formula & symmetry & system & method & remark & top zone-centre optical mode [cm-1] & expt. \\
\hline
B6 Sr1 & Pm-3m & constrained to the LaB6 lattice & PBEsol & doubtful: differences from other cells or methods may come from unequal k-meshes, smearings or other settings; without LO-TO splitting & 1281 & - \\
Ba1 I3 K1 & P4/mbm & - & PBE & without LO-TO splitting & 123 & - \\
Ge1 S1 & - & two-dimensional crystal, +3% equibiaxial in-plane strain & PBE & without LO-TO splitting & 342 & - \\
Al1 Cu2 In1 O4 & P-3m1 & - & PBE & without LO-TO splitting & 719 & - \\
WC-type VN & P-6m2 & - & MACE-MPA-0 (machine-learned potential) & without LO-TO splitting & 353 & - \\
CdZnSeTe & Pmm2 & +1% biaxial strain in the (001) plane & LDA & without LO-TO splitting & 192 & - \\
wurtzite CuCl & P6_3mc & ε_[1-100] = +1%, uniaxial & PBE & without LO-TO splitting & 246 & unstrained CuCl (F-43m): highest zone-centre phonon 166 cm⁻¹ (4.2 K, inelastic neutron scattering) \\
TaS2 & - & sheet, +1.6% biaxial strain in its plane & LDA & without LO-TO splitting & 370 & - \\